Simulation summary

- Ni8CoFe3 [No. 47]: LDA magnetic moment 1.21 μ_B/atom
- CoMnCs2I6 [No. 164]: PBE magnetic moment 0.20 μ_B/atom
- CoBaP [No. 198]: PBE magnetic moment 0.00 μ_B/atom
- NbTaCrC3 [No. 156]: PBE magnetic moment 0.28 μ_B/atom
- RhNiCu [Fmm2]: PBE (remark: doubtful) magnetic moment 0.37 μ_B/atom
- Mn2LaGe2 [No. 139], (001) in-plane biaxial strain of -4.5%: PBE magnetic moment 0.81 μ_B/atom; vs measured: Mn2LaGe2 (I4/mmm): net moment 0.624 μB/atom (roughly, the net moment of a noncollinear order, at 10 K, by SQUID magnetometry, on a single crystal)
- MoVS4, two-dimensional structure: PBEsol magnetic moment 0.09 μ_B/atom
- Co6FeMn [No. 123], -2.4% uniaxial deformation along [110]: LDA magnetic moment 0.54 μ_B/atom
- NiCoFe3 [No. 42], (100) in-plane biaxial strain of -3.6%: PBEsol magnetic moment 1.94 μ_B/atom
- manganese iodide [No. 12], +3.6% uniaxial deformation along [010], cell otherwise fixed: mBJ magnetic moment 0.00 μ_B/atom
- NaLiCr3O7 [Pm]: PBE+U magnetic moment 0.50 μ_B/atom
- Ni2Fe2N [No. 65]: PBE magnetic moment 0.98 μ_B/atom
- AgNi2Ca [No. 141]: PBE magnetic moment 0.00 μ_B/atom
- NiCu [Pm-3m]: PBE magnetic moment 0.04 μ_B/atom
- TaTiO4 [No. 65]: PBEsol magnetic moment 0.10 μ_B/atom
- HfNiLiO4 [No. 63]: PBE+U magnetic moment 0.14 μ_B/atom
- V2O2Se [No. 109], under 4.5 GPa: rSCAN magnetic moment 0.61 μ_B/atom
- SRO [No. 140], (001) in-plane biaxial strain of +1.5%: PW91 magnetic moment 0.30 μ_B/atom; vs measured: unstrained SrRuO3 (orthorhombic distorted perovskite (GdFeO3 type), Pnma): saturation moment per atom 0.28 μB (high-field magnetization)
- K2NiF4 [I4/mmm], +1.5% shear strain between [100] and [001]: mBJ magnetic moment 0.00 μ_B/atom
- PbMgCo4 [No. 187], under 10 GPa: SCAN magnetic moment 1.06 μ_B/atom
- NiPd [No. 187], +1.5% biaxial strain parallel to (10-10), zero out-of-plane strain: LDA magnetic moment 0.53 μ_B/atom
- lithium nickelate [No. 12], (100) in-plane biaxial strain of +4.5%: WC magnetic moment 0.25 μ_B/atom
- Al3LiGd [No. 107], at the lattice parameters of GdCuAl3: PW91 magnetic moment 1.41 μ_B/atom
- AgTi [No. 221]: LDA magnetic moment 0.40 μ_B/atom